PBEsol run on CsSnI2Br perovskite in P4/mmm, uniaxial strain ∥ [100]: -2% finished: lattice parameter c = 5.747 Å, mass per unit volume = 4.510 g cm⁻³, average nearest-neighbor distance ⟨d_NN⟩ = 3.209 Å, shortest bond length from I to its first coordination sphere = 3.028 Å, first-shell I bond distance (max.) = 3.096 Å, average transverse strain = 0.052 %
r2SCAN run on Zn4HfSiO8 in I-4 (remark: doubtful: it includes the strain energy of another functional's geometry) finished: ΔH_f = -2.33 eV/atom
PBEsol run on Ba2ZnTeO6 in Fm-3m, biaxial ε_∥ = -2%, (001) plane finished: mass per unit volume = 7.037 g cm⁻³, average nearest-neighbor distance ⟨d_NN⟩ = 2.131 Å, shortest bond length from O to its first coordination sphere = 1.942 Å, first-shell O bond distance (max.) = 2.230 Å, (001) out-of-plane strain = 2.625 %
SCAN run on Li2CoGeO4 in P2/m finished: calculated band gap = 1.40 eV
PBEsol run on ZnWO4, two-dimensional crystal, biaxial strain ε_∥ = +1% finished: conduction band minimum below the vacuum level = 4.18 eV
r2SCAN+rVV10 run on Si2CO6 in C222 finished: effective mass of electrons = 0.53 m_e
PET-OMAD-S (machine-learned potential) run on ZrSi7C4Ge4 in P3m1 (remark: without LO-TO splitting) finished: ω_max(Γ) = 753 cm-1
PBEsol run on Cd3MgSn2O8 in Pm, biaxial ε_∥ = -2%, (100) plane finished: cell length a = 5.585 Å, cell parameter along the b axis = 3.108 Å, lattice parameter c = 9.660 Å, mass per unit volume = 7.198 g cm⁻³, average nearest-neighbor distance ⟨d_NN⟩ = 2.114 Å, shortest bond length from Cd to its first coordination sphere = 2.236 Å
PBE run on rutile (TiO2), biaxial ε_∥ = +1.2%, (100) plane finished: volume per atom = 10.8 Å³ per atom; vs lab value: unstrained TiO2 (P42/mnm): volume = 10.41 Å³/atom (diffraction)
PBEsol run on C40 NbSi2 in P6422 finished: cell length a = 4.769 Å, lattice parameter c = 6.567 Å, mass per unit volume = 5.743 g cm⁻³, average nearest-neighbor distance ⟨d_NN⟩ = 2.571 Å, shortest bond length from Nb to its first coordination sphere = 2.602 Å, first-shell Nb bond distance (max.) = 2.812 Å; vs lab value: a = 4.79, c = 6.58 Å (C40), density = 5.66 g/cm³ (C40)
LDA run on ScPbPI2 in P-6m2 finished: ΔH_f = -0.61 eV/atom
rev-vdW-DF2 run on HfSSe in P3m1 finished: bulk modulus B = 41 GPa
r2SCAN run on LaNi2Ge2 in I4/mmm finished: volume per atom = 17.3 Å³ per atom
PBE+D3 run on In3GaSe4 in P3m1 (remark: doubtful: it includes the strain energy of another functional's geometry) finished: ΔH_f = -0.54 eV/atom
PBE run on Sr2TiZrS6 in P4/mmm finished: mean density of states in a window of roughly ±0.2 eV centred on E_F = 0.147 states/eV per atom
MACE-MPA-0+D3(BJ) (machine-learned potential) run on Na3GaO3 in C2/m finished: volume per atom = 13.5 Å³ per atom